Computed values

Formula & Space group & Case & experimental value & Method & Remark & Highest-frequency Γ mode without LO–TO splitting [1/cm] \\
\hline
ZrGe & Cmcm & (001)-plane biaxial strain: +3%, cell clamped out of plane & - & GGA-PBEsol & without LO-TO splitting & 234 \\
zinc blende BeSe & - & - & BeSe (F-43m): highest zone-centre phonon 501 cm⁻¹ (film, Raman scattering) & r²SCAN & without LO-TO splitting & 496 \\
Au5W & Cmmm & - & - & PET-OMAD-S (machine-learned potential) & without LO-TO splitting & 152 \\
YAg2Zn2 & I4/mmm & +1.2% biaxial strain in the (110) plane & - & GGA-PBEsol & without LO-TO splitting & 230 \\
ordered Sn0.6Si0.4 & I4_1/amd & - & - & r²SCAN & without LO-TO splitting & 385 \\
Sc3O & P6_322 & - & - & GGA-PBEsol & without LO-TO splitting & 362 \\
Au3Sc2Y & P4/mmm & - & - & PET-OMat-S (machine-learned potential) & without LO-TO splitting & 205 \\
MnLa2O4 & I4/mmm & - & - & PET-OMat-S (machine-learned potential) & not the ground state; without LO-TO splitting & 498 \\
LaNiAl2 & Cmcm & - & - & PET-OMat-S (machine-learned potential) & without LO-TO splitting & 344 \\
ordered Hg0.25Zn0.75S0.75Te0.25 & R3m & +1.6% axial strain along [1-100] at fixed cross-section & - & Stillinger-Weber (force field) & without LO-TO splitting & 444 \\
Ni3Ti2ZrSi3 & P3m1 & (0001)-plane biaxial strain: +3%, cell clamped out of plane & - & GGA-PBEsol & without LO-TO splitting & 340 \\
Pd4CoFeTa2 & Cmmm & - & - & GGA-PBEsol & without LO-TO splitting & 255 \\
TiSi3C4 & Amm2 & +1% biaxial strain in the (001) plane & - & r²SCAN & without LO-TO splitting & 817 \\
RuCoW & Imm2 & - & - & r²SCAN & without LO-TO splitting & 231 \\
L12 PtFe3 & - & - & - & MACE-MPA-0 (machine-learned potential) & without LO-TO splitting & 211 \\
ordered Mg0.25Hg0.5Zn0.25Se & R3m & same cell size and shape as MgHg2ZnS4 & - & PET-OMAD-S (machine-learned potential) & without LO-TO splitting & 355 \\